{"compound": "NaNbO3", "space_group": "R3m", "method": "PET-MAD-S 1.6 (machine-learned potential)", "lowest zone-centre optic mode frequency (negative when imaginary) [1/cm]": 94.31}
{"compound": "SbVSe4", "space_group": "P6_3/mmc", "system": "(0001) biaxial strain, ε = -2.4%", "method": "PBE+D3(BJ)", "electronic density of states near the Fermi level (within about 0.4 eV) [states/eV per atom]": 0.610, "electron spin polarization in an energy window around EF [%]": 25.08, "max. atomic spin moment ms [μB]": 0.956, "E(ε) − E(0) [meV atom⁻¹]": 7.230, "mean biaxial stress (tension positive) [GPa]": -1.867}
{"compound": "SnSi4CGe4", "space_group": "Imm2", "method": "r2SCAN meta-GGA", "calculated band gap [eV]": 0.00}
{"compound": "CrN", "space_group": "I4/mmm", "system": "pressure: 10 GPa", "method": "DFT (PBEsol)", "max. atomic spin moment ms [μB]": 2.016, "observed": "CrN (orthorhombic antiferromagnetic, Pnma) at ambient pressure: ordered moment 2.36 μB (for Cr, neutron diffraction)"}